Computed values

Q: What does PET-OMat-S (machine-learned potential) give for RuCuAl in F-43m?
A: The longitudinal speed of sound in a polycrystal is 4.829 km/s, the transverse speed of sound in a polycrystal is 1.214 km/s and the elastic Debye temperature is 166.6 K.

Task: estimate the DFT (PBEsol) result for an ultrathin sheet of MgO.
Answer: ionization energy 5.01 eV

Task: estimate the DFT (PBEsol) result for defect chalcopyrite ZnIn2Se4.
Answer: volume 27.1 Å³/atom
Experimentally, it has a volume of 26.60 Å³/atom (diffraction).

Q: What does DFT (PBEsol) give for InGa4AlAs6 in P3m1?
A: The energy of formation is -0.28 eV/atom.

Task: estimate the PET-OMat-S (machine-learned potential) result for YMn3Hf3Ge6 in P6mm.
Answer: shear modulus (Hill average) 55.61 GPa, Young's modulus (Hill average) 140.9 GPa, elastic constant C11 151.3 GPa, elastic constant C12 35.15 GPa, elastic constant C13 96.15 GPa and elastic constant C33 218.2 GPa

Task: estimate the DFT (PBEsol) result for Y2Mg3Ag5 in Amm2.
Answer: energy of formation -0.08 eV/atom

Task: estimate the DFT (PBEsol) result for RbVBr3 in P63/mmc (remark: doubtful: the run may have ended in a false, metastable or unconverged electronic or spin state).
Answer: net moment 0.48 μB/atom

Task: estimate the CHGNet 0.3.0 (machine-learned potential) result for Mo2SiGe3 in Pm (at 5 GPa).
Answer: volume 15.1 Å³/atom